DFT results

ZrIr2Pd [P4/mmm] by BEEF-vdW => mean density of states in a window of roughly ±0.2 eV centred on E_F 0.767 states/eV per atom, average band velocity magnitude at E_F 4.320 10⁵ m/s, free-carrier plasma energy averaged over all directions 5.366 eV, in-plane Drude plasma frequency 5.601 eV, intraband plasma frequency ω_p (E ∥ c) 4.862 eV, product of resistivity and electron mean free path, averaged over directions 9.045 10⁻¹⁶ Ω m²
Sn₃Zn [I4/mmm, tetragonal] by DFT (PBEsol) => calculated energy band gap 0.00 eV
BaPb2V6O18 [C2], +4.5% shear strain between [001] and [010] by rMGGAC (remark: doubtful: the run may have ended in a false, metastable or unconverged electronic or spin state) => calculated energy band gap 2.69 eV
SnPd₂Ca [R3̄m, rhombohedral] by r²SCAN+rVV10 => formation energy -0.73 eV per atom
ZnPd₆Y [P4/mmm, tetragonal] by hybrid DFT (HSE06) => calculated energy band gap 0.00 eV
HfKF₅ [Immm, orthorhombic] by DFT (LDA) (remark: doubtful) => directionally averaged hole effective mass (harmonic mean) 8.617 mₑ
GeSi₅ [I4̄m2, tetragonal], [110] axis strained uniaxially by -1% by DFT (r2SCAN) (remark: without LO-TO splitting) => top zone-centre optical mode 507 cm⁻¹
HgPb₄Se₂Te₃ [R3m, rhombohedral] by r²SCAN+rVV10 => atomic volume 30.8 Å³/atom
InCuSb [P4/nmm, tetragonal], in the AuInSb lattice by AM05 => mean density of states in a window of roughly ±0.2 eV centred on E_F 0.488 states/eV per atom
ordered Cs₁.₅Rb₀.₅S [P4̄m2, tetragonal] by PET-MAD-S 1.6 (machine-learned potential) => formation energy -1.24 eV per atom
Co₄FeGe₃ [P4/mmm, tetragonal] by PET-OMat-S (machine-learned potential) => lowest optical-branch frequency at the BZ center (negative for an imaginary mode) 51.23 cm⁻¹
SrSeS [Cmcm, orthorhombic] by r²SCAN+D3(BJ) => directionally averaged hole effective mass (harmonic mean) 0.623 mₑ
CuSiAsO [R3m, rhombohedral] by AFQMC => atomization energy per atom 4.278 eV per atom
MnNi2Al3 [P4/mmm] by AM05 => magnetic moment per atom 0.34 μ_B/atom
Al₂CS [I4̄2d, tetragonal] by DFT (PBEsol) (remark: without LO-TO splitting) => top zone-centre optical mode 767 cm⁻¹
RuLaBa₂O₆ [R3̄, rhombohedral], [112̄0] axis strained uniaxially by -2% by PET-OMat-S (machine-learned potential) (remark: not the ground state) => lowest optical-branch frequency at the BZ center (negative for an imaginary mode) 54.65 cm⁻¹
Sn₃TaS₄Se₄ [P3m1, trigonal] by HSE06+D3(BJ) => atomic volume 21.9 Å³/atom
barium zincate [P3₁21, trigonal] by rigid-ion Morse (force field) (remark: without LO-TO splitting) => top zone-centre optical mode 715 cm⁻¹
GaTiSc₂C [P4/mmm, tetragonal] by DFT (r2SCAN) => mean density of states in a window of roughly ±0.2 eV centred on E_F 0.453 states/eV per atom
Tl₂NaKI₄ [P2/m, monoclinic], +3% axial strain along [100] at fixed cross-section by hybrid DFT (HSE06) => calculated lowest direct bandgap 3.577 eV
Ga₃InPSb₃ [P3m1, trigonal], [11̄00] axis strained uniaxially by -2% by DFT (r2SCAN) => mean density of states in a window of roughly ±0.2 eV centred on E_F 0.065 states/eV per atom, E_strain 2.766 meV/atom, σ (uniaxial, tension positive) -1.584 GPa
SnSi₂ [I4̄m2, tetragonal] by B3LYP => calculated energy band gap 1.49 eV
Ge₂Sn [Imm2, orthorhombic] by PET-OMAD-S (machine-learned potential) (remark: metallic, and in good metals electrons carry most of the heat; the lattice part leaves out scattering by electrons, so may be too high) => directionally averaged lattice thermal conductivity κ_L at 300 K 14.79 W m⁻¹ K⁻¹, isotropic average of the lattice thermal conductivity tensor at 300 K in the absence of isotopic disorder 15.60 W m⁻¹ K⁻¹
PbBaS₂ [Pm, monoclinic], in the BaSnS₂ lattice by hybrid DFT (HSE06) => calculated lowest direct bandgap 1.904 eV
Ti4Mo [R-3m] by DFT (r2SCAN) => electrical resistivity at 300 K 49.7 μΩ cm [expt.: Ti0.8Mo0.2 (alloy, Im-3m): resistivity = 118 μΩ cm (298 K)]
NaKSe [F4̄3m, cubic] by DFT (r2SCAN) (remark: doubtful: it includes the strain energy of another functional's geometry) => enthalpy of mixing ΔH_mix from the Fm3̄m end members Na₂Se and K₂Se 62.54 meV/atom
V₄C₂As₃P [Pm, monoclinic] by PBEsol+DMFT => max. long-lived d moment (PM state) 0.157 Bohr magnetons, maximum short-time (τ = 0) d-shell moment 1.790 Bohr magnetons, mass enhancement m*/m 1.159
MgGa2GeN4 [Pm] by rSCAN => calculated lowest direct bandgap 2.014 eV
Au₂Pt [P3̄m1, trigonal] by DFT (r2SCAN) => ρ_ab (phonon-limited, 300 K) 4.203 μΩ cm, ρ_ph(300 K) along c 3.495 μΩ cm, electron-phonon coupling parameter 0.212, electron mean free path λ (300 K) 28.52 nm
cubic lutetium dihydride, +4.5% shear deformation between [001] and [110] by PET-OMat-S (machine-learned potential) (remark: without LO-TO splitting) => top zone-centre optical mode 1206 cm⁻¹ [expt.: unstrained LuH2 (Fm-3m): highest zone-centre phonon = 1200 cm⁻¹ (powder, Raman spectroscopy)]
Zn₃BaO₄ [Cmmm, orthorhombic] by MACE-MPA-0 (machine-learned potential) => atomic volume 16.6 Å³/atom
Sn₂Pb₃SeTe₄ [I4mm, tetragonal] by DFT (r2SCAN) => atomic volume 33.0 Å³/atom